compound	space group	case	measured	functional	remark	result
Sc4BiS3	I4/mmm	-1% uniaxial strain along [110]	-	r²SCAN	-	electronic DOS in a window of about ±0.2 eV centered on the Fermi energy 0.469 states/eV per atom; E_strain 0.688 meV atom⁻¹; tension-positive uniaxial stress -1.036 GPa
Mo3VS8	P63/mmc	-	-	HSE06	-	calculated Eg 0.00 eV
ordered Sr0.75Ca0.25Se	Pm-3m, #221	-	-	r²SCAN	-	mean atomic volume 29.9 Å³ per atom
Zn4BeSe5	I-4, #82	-	-	r²SCAN	-	electron effective mass 0.15 m₀
NiPt2Co3Pd2	I-4m2, #119	biaxially strained by +0.75% in the (100) plane	-	r²SCAN	-	calculated Eg 0.00 eV
C20H8N2S4	P21, #4	pressure: 3 GPa	C20H8N2S4 (P21) at ambient pressure: volume = 12.16 Å³/atom (298 K, diffraction)	optPBE-vdW	-	mean atomic volume 10.6 Å³ per atom
InAuPd	I4mm, #107	uniaxially strained by -0.75% along [001]	-	PET-OMAD-S (machine-learned potential)	-	E_strain 0.131 meV atom⁻¹; tension-positive uniaxial stress -0.344 GPa
aluminium(II) oxide	P41212, #92	-	-	MACE-MPA-0+D3(BJ) (machine-learned potential)	-	K0 105 GPa
Cd2RhAl3	R-3m	at 10 GPa	-	r²SCAN	-	mean atomic volume 15.7 Å³ per atom
PtIr9	P-6m2, #187	-	-	WC	-	electronic DOS in a window of about ±0.2 eV centered on the Fermi energy 1.234 states/eV per atom
Ga4SiC4	P63mc	-	-	PBEsol	-	mean atomic volume 11.8 Å³ per atom
Cd3SnSeTe3	Amm2, #38	-	-	HSE06	-	mass per unit volume 5.780 g/cm3; avg. NN distance rNN 2.812 Å; a-axis length 4.529 Å; lattice parameter b 10.50 Å; cell length c 11.09 Å; average nearest-neighbor distance at the 4-coordinate Sn site 3.026 Å
TiTa2NiAl8	Fmmm	Fmmm order with 80% unlike pairs	-	PBEsol	-	formation energy from the elements -0.25 eV/atom
BiAs7S12	Pm, #6	+1.6% (010) biaxial strain, out-of-plane dimension fixed	-	r2SCAN+rVV10	-	calculated smallest direct gap 1.170 eV
MoW2C	Cmcm	-	-	SG4	-	mean atomic volume 12.8 Å³ per atom
HfSbS4	C2/m, #12	-	-	vdW-DF	-	electronic DOS in a window of about ±0.2 eV centered on the Fermi energy 0.299 states/eV per atom
AlZr2O	P63/mmc, #194	-	-	r²SCAN	-	elastic modulus C33 233.7 GPa; elastic modulus C44 105.3 GPa; VRH Poisson's ratio 0.256; longitudinal acoustic velocity (polycrystalline average) 6.728 km/s; transverse wave speed cT in a polycrystalline solid 3.853 km/s; elastic Debye temperature θD 505.7 K
ordered CdS0.25Se0.5Te0.25	Pmm2, #25	pressure: 2 GPa	-	r²SCAN	-	a-axis length 4.323 Å; lattice parameter b 8.662 Å; cell length c 6.072 Å; mass per unit volume 5.603 g/cm3; avg. NN distance rNN 2.599 Å; average nearest-neighbor distance at the 4-coordinate Cd site 2.647 Å
BeHgZn3Se5	C2	Imm2 order with 20% unlike pairs	-	HSE12	-	calculated Eg 2.18 eV
NbCr3Cu2S8	R-3m, #166	-	-	PBEsol	-	elastic modulus C13 64.67 GPa; elastic modulus C33 128.6 GPa; elastic modulus C44 36.90 GPa; highest spin magnetic moment among all atomic sites 2.475 μ_B; VRH Poisson's ratio 0.321; longitudinal acoustic velocity (polycrystalline average) 5.771 km/s
Fe2SrSe6	P-31m, #162	pressure: 1 GPa	-	PBEsol+DMFT	doubtful: the cells may differ in a second way, such as a distortion that only some of them made, so their differences needn't come from the stated change	largest screened d-shell local moment in the paramagnetic phase 1.359 μ_B; maximum equal-time d-shell moment 2.100 μ_B; ratio of the quasiparticle effective mass to the band mass 2.580
VB3	R-3m, #166	-	-	r²SCAN	-	a-axis length 2.936 Å; cell length c 24.98 Å; mass per unit volume 4.456 g/cm3; avg. NN distance rNN 1.820 Å; shortest B nearest-neighbour distance 1.695 Å; longest B bond length in the first coordination shell 2.145 Å
Fe5Ge3	I4/mcm, #140	-	Fe5Ge3 (B8_2, P63/mmc): ordered moment = 2.4 μB (for Fe, 0 K, 2c site)	PBEsol	-	electronic DOS in a window of about ±0.4 eV centered on the Fermi energy 0.881 states/eV per atom; spin polarization near EF -54.43 %; highest spin magnetic moment among all atomic sites 1.992 μ_B
IrLi2AgH6	P-3m1, #164	biaxially strained by +0.5% in the (0001) plane	-	PBEsol	-	E_strain 0.075 meV atom⁻¹; mean in-plane stress σ∥ (positive = tensile) 0.376 GPa